DFT results

trigonal RhIr$_{2}$ [P$\bar{3}$m1], Cu in dilute solid solution by DFT (r2SCAN) -> Cu solution enthalpy 0.38 eV, enthalpy of solution of Cu at saturation 0.38 eV, lattice volume change per dissolved copper atom -1.9 Å3, excess of the dissolution enthalpy at saturation over its element-referenced value 0.00 eV
cubic Tb$_{3}$AsSe$_{3}$ [Pm$\bar{3}$m] by hybrid DFT (HSE06) (remark: 4f levels left out) -> computed E$_{g}$^dir 0.67 eV, computed band gap with SOC 0.61 eV
orthorhombic VNiP [Pnma] by DFT (r2SCAN) -> maximum local moment m$_{max}$ 1.28 μB, μ$_{0M}$ 0.00 T, magnitude of the spin polarisation P at the Fermi energy 0.00 %, energy of the lowest non-ferromagnetic order relative to the ferromagnetic state -39 meV per magnetic atom
CsBiO2 [R-3], (4-1-32) surface by r²SCAN+rVV10 -> γ$_{surf}$ 0.34 J m⁻²
full-Heusler Ir$_{2}$MnAl by DFT (r2SCAN) -> maximum local moment m$_{max}$ 3.77 μB, μ$_{0M}$ 0.00 T, magnitude of the spin polarisation P at the Fermi energy 0.00 %, energy of the lowest non-ferromagnetic order relative to the ferromagnetic state -31 meV per magnetic atom
α-bismuth pyrostannate [Cc] by DFT (r2SCAN) -> density ρ 8.25 g/cm3, E$_{compound}$ − E$_{competing}$ phases -32 meV atom⁻¹, cohesive energy 4.42 eV/atom
monoclinic HfB$_{4}$O$_{8}$ [C2/c] by DFT (r2SCAN) -> E$_{form}$ -2.80 eV/atom
triclinic MoP$_{2}$S [P$\bar{1}$] by DFT (r2SCAN) -> E$_{form}$ -0.46 eV/atom
trigonal MgScTa$_{2}$N$_{4}$ [P$\bar{3}$m1], (0001) surface by DFT (r2SCAN) -> γ$_{surf}$ 2.61 J m⁻²
rhombohedral CdSnS$_{2}$ [R$\bar{3}$m] by r²SCAN+rVV10 -> density ρ 5.53 g/cm3, E$_{compound}$ − E$_{competing}$ phases 85 meV atom⁻¹, cohesive energy 3.31 eV/atom
rhombohedral diindium triselenide [R3m] by hybrid DFT (HSE06) -> computed E$_{g}$^dir 1.51 eV, computed band gap with SOC 1.29 eV; vs observed: band gap 1.25 eV (alpha (3R), rhombohedral layered, 300 K, scanning tunnelling spectroscopy)
hexagonal HfTiNbSnB$_{5}$ [P$\bar{6}$m2] by DFT (r2SCAN) -> density ρ 8.04 g/cm3, E$_{compound}$ − E$_{competing}$ phases 101 meV atom⁻¹, cohesive energy 6.56 eV/atom, N(E$_{F}$) 0.28 per eV per atom